DFT results

compound, symmetry, case, theory, remark, result, expt.
Ba2FeTaO6, P4/mmm, +0.8% biaxial strain in the (001) plane, r²SCAN, not the ground state, a-axis lattice constant 4.057 Å; unit-cell parameter c 8.259 Å; calculated density 7.422 g/cm³; mean distance to the closest neighbouring atom 2.154 Å; minimum first-shell coordination distance d_min of Fe 2.028 Å; longest Fe bond length in the first coordination shell 2.171 Å, -
Bi₂SbS₄, Imma, +1% uniaxial strain along [100], r²SCAN, -, a-axis lattice constant 7.995 Å; lattice constant b 11.13 Å; unit-cell parameter c 8.361 Å; calculated density 5.961 g/cm³; mean distance to the closest neighbouring atom 2.804 Å; minimum first-shell coordination distance d_min of Bi 2.785 Å, -
C₄H₆N₄O₃S₂, P1̄, -1% biaxial strain in the (100) plane, r²SCAN+D3(BJ), -, a-axis lattice constant 5.297 Å; lattice constant b 8.727 Å; unit-cell parameter c 9.141 Å; calculated density 1.870 g/cm³; mean distance to the closest neighbouring atom 1.223 Å; minimum first-shell coordination distance d_min of H 1.021 Å, "C4H6N4O3S2 (P-1): a = 5.318, b = 9.065, c = 9.43 Å (single crystal, single-crystal X-ray diffraction, on the paper's own axes)"
W₂Mo, Cmcm, -, r²SCAN, -, a-axis lattice constant 3.162 Å; lattice constant b 13.41 Å; unit-cell parameter c 4.473 Å; calculated density 16.23 g/cm³; mean distance to the closest neighbouring atom 2.737 Å, -
CuS₂TaO₇, Cmcm, -, r²SCAN+D3(BJ), doubtful: two programs disagree under rev-vdW-DF2, a-axis lattice constant 11.06 Å, -
MoCo₂Ti, I4/mmm, at 5 GPa, r²SCAN, -, a-axis lattice constant 3.770 Å; unit-cell parameter c 7.006 Å; calculated density 8.728 g/cm³; mean distance to the closest neighbouring atom 2.573 Å; minimum first-shell coordination distance d_min of Co 2.573 Å; longest Co bond length in the first coordination shell 2.666 Å, -
SrRh₄P₃, P4/mmm, -, r²SCAN, -, a-axis lattice constant 3.921 Å; unit-cell parameter c 8.674 Å; calculated density 7.375 g/cm³; mean distance to the closest neighbouring atom 2.445 Å, -
AgCuAl₂S₄, I4̄2m, at 20 GPa, HSE06, -, a-axis lattice constant 5.005 Å; unit-cell parameter c 10.67 Å; calculated density 4.394 g/cm³; mean distance to the closest neighbouring atom 2.194 Å; minimum first-shell coordination distance d_min of Cu 2.178 Å; longest Cu bond length in the first coordination shell 2.178 Å, -
Sc₃RhPd₂Ga₃, P6̄2m, -, r²SCAN, -, a-axis lattice constant 7.326 Å; unit-cell parameter c 3.272 Å; calculated density 7.203 g/cm³; mean distance to the closest neighbouring atom 2.686 Å, -
Hf₂ZrVN₄, Pmmm, at 12 GPa, r²SCAN, -, a-axis lattice constant 3.151 Å; lattice constant b 4.426 Å; unit-cell parameter c 6.199 Å; calculated density 10.66 g/cm³; mean distance to the closest neighbouring atom 2.186 Å; minimum first-shell coordination distance d_min of V 2.171 Å, -
CsCoS2, Immm, -0.75% biaxial strain in the (100) plane, r²SCAN, -, a-axis lattice constant 5.391 Å; lattice constant b 7.125 Å; unit-cell parameter c 12.04 Å; calculated density 3.675 g/cm³; mean distance to the closest neighbouring atom 2.532 Å; minimum first-shell coordination distance d_min of Co 2.208 Å, -
CuSnBi, R3̄m, -, r²SCAN, -, a-axis lattice constant 4.450 Å; unit-cell parameter c 25.70 Å; calculated density 8.843 g/cm³; mean distance to the closest neighbouring atom 2.748 Å; minimum first-shell coordination distance d_min of Sn 2.694 Å; longest Sn bond length in the first coordination shell 2.818 Å, -
Sr₂Fe₃O₃S₂, Pbam, -, PBEsol, -, a-axis lattice constant 7.180 Å; lattice constant b 10.05 Å; unit-cell parameter c 3.922 Å; calculated density 5.341 g/cm³; mean distance to the closest neighbouring atom 2.194 Å, -
Al₅NPAs₃, R3m, at 6 GPa, HSE06, -, a-axis lattice constant 3.731 Å; unit-cell parameter c 46.11 Å; calculated density 3.627 g/cm³; mean distance to the closest neighbouring atom 2.224 Å; minimum first-shell coordination distance d_min of As 2.343 Å; longest As bond length in the first coordination shell 2.392 Å, -
Cu₂HgSnSe₂Te₂, P1, P1 order with 67% unlike pairs, r²SCAN, -, a-axis lattice constant 6.026 Å; lattice constant b 6.015 Å; unit-cell parameter c 7.394 Å; calculated density 6.514 g/cm³; mean distance to the closest neighbouring atom 2.514 Å, -
MnRhNiGa, Pmmm, -, PBEsol, -, a-axis lattice constant 3.296 Å; lattice constant b 3.876 Å; unit-cell parameter c 3.974 Å; calculated density 9.361 g/cm³; mean distance to the closest neighbouring atom 2.544 Å, -